Simulation summary

1. Cd₂Hg₃STe₄ (Cm, monoclinic): PBEsol0+SOC V/N 31.6 Å³ per atom
2. V₂Ru₃Zn (P4/mmm, tetragonal), ε_[001] = -1.6%, uniaxial: HSE12 V/N 13.1 Å³ per atom
3. Cu₄Zr₂Se₅S (Cm, monoclinic): HSE06 V/N 20.9 Å³ per atom
4. BaAuBSe3 (C2/m), at 6 GPa: SG4 V/N 21.4 Å³ per atom
5. CaAg2Si2 (I4/mmm): TM V/N 18.6 Å³ per atom
6. pyrite-type MgO₂: SOGGA V/N 9.4 Å³ per atom
7. Mg3AlGaSe6 (R3m), +3% uniaxial strain along [1-100]: rVV10 V/N 25.6 Å³ per atom
8. AgAlTe₂ (P4̄m2, tetragonal): PBEsol V/N 29.9 Å³ per atom [measured: AgAlTe2 (I-42d): volume 29.31 Å³/atom (diffraction)]
9. antiperovskite Y₃SnC: PBEsol V/N 22.6 Å³ per atom
10. cubic CaSiO3 perovskite (Pm-3m), +2% uniaxial strain along [001]: rigid-ion Morse (force field) V/N 9.7 Å³ per atom [measured: unstrained CaSiO3 (P-1): volume 12.56 Å³/atom (diffraction)]
11. YSbO3 (R3m): HSE06 V/N 17.8 Å³ per atom
12. Ti₂MoAl₃ (P2/m, monoclinic): r2SCAN+D3(BJ) V/N 15.3 Å³ per atom
13. AlNbO4 (P2/c): PET-OMAD-S (machine-learned potential) V/N 10.0 Å³ per atom
14. Ni₄Mn₃Cu (Fmm2, orthorhombic): PET-OMat-S (machine-learned potential) V/N 11.8 Å³ per atom
15. SrMgSe2 (R-3m), +1.5% biaxial strain in the (0001) plane: LDA V/N 24.4 Å³ per atom
16. LiCaRuGa₃ (R3m, rhombohedral), (0001) plane strained biaxially by -1.5%: r2SCAN V/N 17.2 Å³ per atom
17. Co₃Al₂Ge (Cmmm, orthorhombic): PET-OMat-S (machine-learned potential) V/N 11.8 Å³ per atom
18. YIn₄P₅ (I4̄m2, tetragonal): HISS V/N 26.4 Å³ per atom
19. RhScAl₂S₆ (R3̄, rhombohedral): PBEsol V/N 18.1 Å³ per atom
20. VZrS₃Te (P3m1, trigonal): rVV10 V/N 22.9 Å³ per atom
21. Be2CdSSe2 (Cmc21): PBEsol V/N 18.9 Å³ per atom
22. NaCdP (P6̄m2, hexagonal): PET-OMat-S (machine-learned potential) V/N 25.3 Å³ per atom
23. Cd₅ZnSeS₃Te₂ (Cm, monoclinic): HISS+SOC V/N 27.6 Å³ per atom
24. HfZr₂SiO₈ (I4̄2m, tetragonal), at 10 GPa: CAM-B3LYP V/N 10.3 Å³ per atom